Q: What does PBE give for KSn2SbF2 (#187) (P = 2 GPa)?
A: The density of states within about 0.2 eV of the Fermi energy is 0.123 states/eV per atom.

Q: What does PBE give for Sc2InAlN4 (#12) (under +6.75% shear between [010] and [100])?
A: The computed band gap is 1.50 eV.

Task: estimate the PBE result for InPS4 (#82) ((001) biaxial strain, ε = -1%).
Answer: softest optical mode frequency at q = 0 (negative if unstable) 76.97 cm-1, average ε∞ 5.407, mean long-wavelength refractive index 2.325 and signed birefringence (nε − nω) 0.097
When unstrained InPS4 (I-4) is measured, the refractive index is 2.3495 (at 643.8 nm, in the basal plane).

Q: What does r2SCAN give for Bi4AsO4I (C2/m) (+0.75% uniaxial strain along [001])?
A: The computed band gap is 0.53 eV.

Q: What does PBE+D4 give for rock-salt LaAs (#225)?
A: The mean atomic volume is 29.0 Å³ per atom.
When LaAs (Fm-3m) is measured, the volume is 29.09 Å³/atom (diffraction).

Task: estimate the PBE+U result for CaCr2SnO6 (C2).
Answer: formation energy per atom -2.42 eV per atom

Task: estimate the HSE06@PBE result for GaAlAs2 (#1).
Answer: computed band gap 1.68 eV

Q: What does PET-OMat-S (machine-learned potential) give for Cr2CoGa (#225)?
A: The formation energy per atom is 0.15 eV per atom.

Task: estimate the CHGNet 0.3.0 (machine-learned potential) result for Ga2AlN3 (#156) (-1.5% uniaxial strain parallel to [11-20]).
Answer: mean atomic volume 11.3 Å³ per atom

Q: What does LDA give for a sheet of InS?
A: The harmonic average of the effective mass of holes over crystal directions is 2.576 m₀.

Task: estimate the PBEsol result for Rb2TaCl6 (#225).
Answer: bulk modulus 14 GPa

Task: estimate the PBEsol result for Ga2CO (#156) (-1% uniaxial strain parallel to [11-20]).
Answer: computed band gap 0.00 eV

Q: What does LDA give for HfZrF8 (#21) (remark: doubtful)?
A: The me* is 4.01 m₀.

Task: estimate the PBEsol result for CaLa2S4 (#122) ((001) biaxial strain, ε = +2%).
Answer: me* 0.59 m₀

Q: What does LDA give for Ge3Si5 (#38) (-2.4% uniaxial strain parallel to [010])?
A: The a-axis lattice constant is 3.885 angstrom, the unit cell dimension b is 7.566 angstrom, the c-axis length is 11.04 angstrom, the density is 3.667 g cm⁻³, the ⟨dNN⟩ is 2.346 angstrom and the minimum first-shell distance around Si is 2.330 angstrom.

Task: estimate the PBE result for rutile SnO2 (#136).
Answer: mean atomic volume 12.6 Å³ per atom
In experiments on it, the volume is 11.91 Å³/atom (diffraction).

Task: estimate the CHGNet 0.3.0 (machine-learned potential) result for Li2ZnCdP2 (#115) (-1% uniaxial strain parallel to [100]).
Answer: mean atomic volume 17.4 Å³ per atom

Q: What does SCAN give for WHf3O8 (#12) (cell parameters taken from WTi3O8)?
A: The density of states within about 0.4 eV of the Fermi energy is 0.404 states/eV per atom.

Task: estimate the PBEsol result for MgZnTe2 (#115) (+3% (001) biaxial strain, out-of-plane dimension fixed) (remark: doubtful).
Answer: total (electronic + ionic) dielectric constant 10.4

Q: What does PBE+D3(BJ) give for LiInNCl (#160)?
A: The mean atomic volume is 15.4 Å³ per atom.

Task: estimate the PBE0 result for GeSiC2 (#187).
Answer: computed band gap 2.99 eV

Task: estimate the LDA result for PbGe9 (#44).
Answer: mean atomic volume 24.4 Å³ per atom

Task: estimate the SCAN result for MoRu2Ir2Al4 (#156) (-1.5% uniaxial strain parallel to [0001]).
Answer: mean atomic volume 16.4 Å³ per atom

Q: What does GFN1-xTB (tight binding) give for Ti4FeS8 (#12) (P = 2.5 GPa) (remark: doubtful: it relaxed to a cell whose proportions differ from the given one's by over 8%)?
A: The mean atomic volume is 15.7 Å³ per atom.
Measurements on Ti4FeS8 (C2/m) at ambient pressure find a volume of 17.82 Å³/atom (diffraction).